Computed values

| formula | symmetry | system | method | result | lab value |
|---|---|---|---|---|---|
| tetragonal CaLi4N2 | I41/amd, no. 141 | - | PBEsol | a-axis lattice constant 3.738 Å; unit cell dimension c 25.31 Å; density 1.800 g/cm3; average distance from each atom to its closest neighbor 2.017 Å; shortest Li nearest-neighbour distance 1.870 Å; distance from lithium to the furthest atom in its first coordination sphere 2.161 Å | - |
| CaCu5-type Pt5Nd | - | +2% uniaxial strain along [0001] | PBE | a-axis lattice constant 5.384 Å; unit cell dimension c 4.521 Å; density 16.38 g/cm3; average distance from each atom to its closest neighbor 2.779 Å; shortest Nd nearest-neighbour distance 3.109 Å; distance from neodymium to the furthest atom in its first coordination sphere 3.515 Å | unstrained Pt5Nd (P6/mmm): a = 5.346, c = 4.392 Å (diffraction) |
| trigonal SnHfS2Se2 | P3m1, no. 156 | -3% biaxial strain in the (0001) plane | PBE+D3(BJ) | a-axis lattice constant 3.591 Å; unit cell dimension c 12.18 Å; density 6.339 g/cm3; average distance from each atom to its closest neighbor 2.581 Å; shortest Se nearest-neighbour distance 2.659 Å; distance from selenium to the furthest atom in its first coordination sphere 2.661 Å | - |
| hexagonal WSeTe | P-6m2, no. 187 | +3% biaxial strain in the (0001) plane | PBE+D3(BJ) | a-axis lattice constant 3.487 Å; unit cell dimension c 13.12 Å; density 9.387 g/cm3; average distance from each atom to its closest neighbor 2.651 Å; shortest W nearest-neighbour distance 2.581 Å; distance from tungsten to the furthest atom in its first coordination sphere 2.722 Å | - |